Ba2LuPO6 [Fm-3m], +1.6% biaxial strain in the (001) plane, other dimensions held / r²SCAN (remark: without LO-TO splitting) / maximum zone-center phonon frequency (no LO-TO splitting): 722 cm^-1
SrCaHg4 [Cm] / HSE06 (remark: doubtful: the reference from which the result counts may be unsound) / alloy formation enthalpy from the Imma parent compounds CaHg2 and SrHg2: 9.341 meV per atom
TiVSi [P4/nmm, tetragonal], ε_[100] = -2%, uniaxial / MACE-MPA-0 (machine-learned potential) / lowest Γ-point phonon frequency excluding acoustic modes (imaginary reported as negative): 153.4 cm^-1
gamma-GeTe [Pnma], +1% biaxial strain in the (001) plane / r2SCAN+rVV10 / volume per atom: 27.5 Å³/atom; vs experiment: unstrained GeTe (Fm-3m): volume 27.16 Å³/atom (diffraction)
Ni5Cd [P4/mmm, tetragonal] / PET-OMat-S (machine-learned potential) / formation energy from the elements: 0.10 eV atom⁻¹
Pd3MgCu2 [P-3m1, trigonal] / r²SCAN / basal-plane ρe-ph at 300 K: 3.238 μΩ-cm / phonon-limited resistivity along the c axis at 300 K: 3.856 μΩ-cm / electron-phonon interaction constant lambda: 0.137 / mean free path le of conduction electrons at 300 K: 27.99 nm
Zr3SeS5 [R3, rhombohedral] / PET-OMAD-S+D3(BJ) (machine-learned potential) (remark: without LO-TO splitting) / maximum zone-center phonon frequency (no LO-TO splitting): 337 cm^-1
Y2ZnAl [P4/mmm] / PBEsol (remark: doubtful: two programs disagree under PBEsol) / electron-phonon interaction constant lambda: 0.341
Ti4IrAu [P4/mmm, tetragonal] / PBEsol+SOC (remark: doubtful: the average over energy may be far from the value at the Fermi level itself, and can even change the other way) / electronic density of states near the Fermi level (within about 0.2 eV): 0.515 states/eV per atom
Y3ZnGa3Ge2 [P-62m] / HSE06 / calculated energy band gap: 0.00 eV
HfTi2Pt4As4 [I-42m, tetragonal] / BEEF-vdW / harmonic mean of the directional hole effective masses: 0.460 m_0
ZrCuIn2 [P4/mmm, tetragonal] / HSE06 / lowest Γ-point phonon frequency excluding acoustic modes (imaginary reported as negative): 81.22 cm^-1